{"formula": "Ag2CdSiS2Se2", "sg": "C2", "case": "ε_biax = -0.8% in the (001) plane", "xc": "PET-MAD-S 1.6 (machine-learned potential)", "volume [Å³ per atom]": 23.7}
{"formula": "Nb3Co2NiSi3", "sg": "P3m1", "case": "+2% axial strain in the [0001] direction", "xc": "TM", "volume [Å³ per atom]": 15.0}
{"formula": "stannite-type Cu2HgSiTe4", "xc": "PET-MAD-S 1.6 (machine-learned potential)", "volume [Å³ per atom]": 28.1}
{"formula": "AlBiS", "sg": "Cmc21", "xc": "DFT-r2SCAN", "volume [Å³ per atom]": 27.6}
{"formula": "Na2Al2As3", "sg": "P2_1/c", "xc": "PET-MAD-S 1.6 (machine-learned potential)", "volume [Å³ per atom]": 22.8, "experimental value": "volume = 22.70 Å³/atom (diffraction)"}
{"formula": "C13H6Te12", "sg": "P-1", "xc": "rVV10", "volume [Å³ per atom]": 20.8}
{"formula": "Al6Si5", "sg": "R-3c", "case": "at 10 GPa", "xc": "DFT-HSE06", "volume [Å³ per atom]": 17.3}
{"formula": "MgVO3", "sg": "Cmcm", "case": "-3% biaxial strain in the (010) plane", "xc": "WC", "volume [Å³ per atom]": 13.5, "experimental value": "unstrained MgVO3 (Cmmm): volume = 13.88 Å³/atom (diffraction)"}
{"formula": "Ti3CoS6", "sg": "R3", "case": "R3 atomic arrangement with 45% mixed pairs", "xc": "DFT-r2SCAN", "volume [Å³ per atom]": 17.4}
{"formula": "FeRh4ZnCd2", "sg": "P4/mmm", "xc": "DFT-r2SCAN", "remark": "not the ground state", "volume [Å³ per atom]": 14.8}
{"formula": "Zr3ScPt4Pd8", "sg": "I4/mmm", "xc": "DFT-HSE06", "volume [Å³ per atom]": 15.9}
{"formula": "BaAs2Cl8", "sg": "C2/m", "xc": "rev-vdW-DF2", "volume [Å³ per atom]": 27.6}
{"formula": "CuAlSSe", "sg": "C2", "xc": "SevenNet-l3i5+D3(BJ) (machine-learned potential)", "volume [Å³ per atom]": 19.6}
{"formula": "AgSmO2", "sg": "R-3m", "xc": "MACE-MPA-0 (machine-learned potential)", "volume [Å³ per atom]": 15.5}
{"formula": "Zr2W3TiC6", "sg": "P4mm", "case": "+2% biaxial strain in the (100) plane", "xc": "DFT-PBEsol", "volume [Å³ per atom]": 11.2}
{"formula": "Nb16CuPt", "sg": "Cmmm", "xc": "r²SCAN+D3(BJ)", "volume [Å³ per atom]": 17.2}